Calculations on CoPd5 (P-6m2) with SevenNet-0 (machine-learned potential) yield a volume of 14.9 Å³ per atom.
With r2SCAN+D3(BJ), we obtain for OsKOCl4 (C2/m) (+1.6% strain applied along the [010] axis) a volume of 22.1 Å³ per atom.
With r²SCAN, we obtain for Al2PtIrMg4 (P-6m2) (+2% equibiaxial strain in (0001)) a volume of 17.9 Å³ per atom.
Calculations on Mo3PtS7Te (Pm) with rev-vdW-DF2 yield a volume of 19.9 Å³ per atom.
With r2SCAN+rVV10, we obtain for SnSi2C2 (R3m) a volume of 14.5 Å³ per atom.
With PET-MAD-S 1.6 (machine-learned potential), we obtain for Al2Na2As3 (P21/c) (+2.4% equibiaxial strain in (010)) a volume of 23.7 Å³ per atom. When unstrained Al2Na2As3 (P21/c) is measured, the volume is 22.70 Å³/atom (diffraction).
Calculations on C10H6F6N2O2 (P-1) (at 4 GPa) with r2SCAN+D4 yield a volume of 8.4 Å³ per atom. As measured, C10H6F6N2O2 (P-1) at ambient pressure has a volume of 10.64 Å³/atom (294 K, diffraction).
With PET-OMat-S (machine-learned potential), we obtain for Ge3SeTe2 (Pmmn) (-2.4% strain applied along the [100] axis) a volume of 26.1 Å³ per atom.
With r²SCAN, we obtain for Sn6AuAg2Ni3Pd3 (R3) (+1% equibiaxial strain in (10-10)) a volume of 18.3 Å³ per atom.
With rev-vdW-DF2, we obtain for PtTiTe4 (P2/m) a volume of 26.6 Å³ per atom.
With MACE-MPA-0 (machine-learned potential), we obtain for Mn3Cu (Pmmn) (-1.5% uniaxial strain along [001]) a volume of 11.8 Å³ per atom.
With r²SCAN, we obtain for AlB4NP4 (R3m) (at p = 10 GPa) a volume of 11.1 Å³ per atom.
With PBEsol+D3(BJ), we obtain for BaO (P63mc) a volume of 23.3 Å³ per atom.
With HSE06+D3, we obtain for C7H8O2Te (P-1) (-1.5% strain applied along the [010] axis) a volume of 11.0 Å³ per atom.
With PET-OMat-S (machine-learned potential), we obtain for Al2Ga2N3As (P3m1) a volume of 13.7 Å³ per atom.
With PBEsol, we obtain for BiIn2IrO8 (Cmmm) (+1.6% equibiaxial strain in (001)) a volume of 13.1 Å³ per atom.
Calculations on ZnAg4Sr (P-6m2) (+2% equibiaxial strain in (0001)) with LDA yield a volume of 20.1 Å³ per atom.
Calculations on ordered W0.5Mo0.5S0.5Te1.25Se0.25 (Cm) (-1.5% equibiaxial strain in (001)) with r2SCAN+D3(BJ) yield a volume of 23.0 Å³ per atom.
Calculations on Zn3HgBeSe5 (C2) (C2 ordering, 50% unlike pairs) with r²SCAN yield a volume of 22.8 Å³ per atom.
Calculations on HgPb3Se2Te2 (R-3m) with GFN1-xTB (tight binding) yield a volume of 27.2 Å³ per atom.
Calculations on SnCd2S3 (C2/m) (Immm ordered phase) with PBEsol yield a volume of 21.0 Å³ per atom.
With r²SCAN, we obtain for BiAuSr (P4/nmm) a volume of 30.2 Å³ per atom. Experimentally, BiAuSr (P63/mmc) has a volume of 28.80 Å³/atom (diffraction).
With PBEsol, we obtain for cubic SrTiO3 (Pm-3m) (-2.4% biaxial strain in the (111) plane) a volume of 11.4 Å³ per atom. Experiment gives unstrained SrTiO3 (Pm-3m) a volume of 11.91 Å³/atom (diffraction).
Calculations on VTi3S3Se5 (P3m1) (-1.5% strain applied along the [1-100] axis) with rev-vdW-DF2 yield a volume of 20.1 Å³ per atom.
With r²SCAN, we obtain for ordered NiZr0.5Ti0.5 (C2/m) (at p = 2.5 GPa) a volume of 14.8 Å³ per atom.
With PBEsol, we obtain for Li3Ge (Fm-3m) (remark: doubtful) a volume of 14.6 Å³ per atom.
With BEEF-vdW, we obtain for In4AuPdLa12 (P-62m) (-1.5% equibiaxial strain in (0001)) a volume of 32.4 Å³ per atom.
Calculations on Ag (Im-3m) with SCC-DFTB (tight binding) yield a volume of 19.3 Å³ per atom. Experiment gives Ag (Fm-3m) a volume of 17.06 Å³/atom (diffraction).
With PBEsol, we obtain for LuPrSe3 (Cmcm) a volume of 25.1 Å³ per atom. When it is measured, the volume is 25.67 Å³/atom (193 K, diffraction).
Calculations on LaCo (P63/mmc) (+0.5% biaxial strain in the (0001) plane) with MACE-MPA-0 (machine-learned potential) yield a volume of 22.6 Å³ per atom.
Calculations on NaAg2TlSe2 (P-3m1) with HSE06 yield a volume of 25.0 Å³ per atom.
Calculations on ordered CaAuGa1.5Al0.5 (Cm) (+3.6% strain applied along the [100] axis) with r²SCAN yield a volume of 20.1 Å³ per atom.